DFT results

compound; space group; system; theory; calculated E_g (direct) [eV]; experiment
trigonal diantimony trioxide (Sb₂O₃); P3̄m1, no. 164; at 3 GPa; PBE+D3(BJ); 0.752; Sb2O3 (Pccn): optical gap 3.32 eV (taking the transition as direct, at an unstated temperature, by diffuse reflectance, on a powder)
trigonal Ti₃GeO₈; P3m1, no. 156; -; revTPSS; 3.660; -
gallium(III) arsenide (GaAs); -; +1% uniaxial strain along [111]; HSE06@PBE; 1.171; unstrained GaAs (sphalerite, F-43m): band gap 1.42 eV (298 K)
orthorhombic ordered Sn₀.₂₅Ge₀.₅Si₀.₂₅O₂; Pmmm, no. 47; -; GGA-PBEsol; 1.128; -
cubic potassium bromoplatinate (K₂PtBr₆); Fm3̄m, no. 225; at 2 GPa; GW (G0W0 from PBE); 2.303; -
cubic Ba₂BiTaO₆; -; +1.5% uniaxial strain along [001], other dimensions held; HSE06@PBE; 3.857; Ba2BiTaO6 (R-3): band gap 3.2 eV (film, 40 nm, optical absorption)
rhombohedral ordered Mg₀.₅Zn₀.₅SnO₃; R3, no. 146; -1% biaxial strain in the (0001) plane; GGA-PBEsol; 2.159; -
cubic ordered BeSe₀.₂₅S₀.₇₅; P4̄3m, no. 215; -; HSE06@PBE; 3.531; -
monoclinic CrMo₃O₁₂; Pm, no. 6; +1% uniaxial strain along [010], other dimensions held; rVV10; 1.348; -
tetragonal Cd₂ZnTe₃; I4̄m2, no. 119; -; HSE06@PBE; 1.610; -
orthorhombic MoW₂O₉; Cmmm, no. 65; +3% uniaxial strain along [001]; PBE0; 2.754; -
trigonal cadmium metaarsenate (CdAs₂O₆); P3̄1m, no. 162; on the lattice of MnAs2O6; RPBE; 2.018; -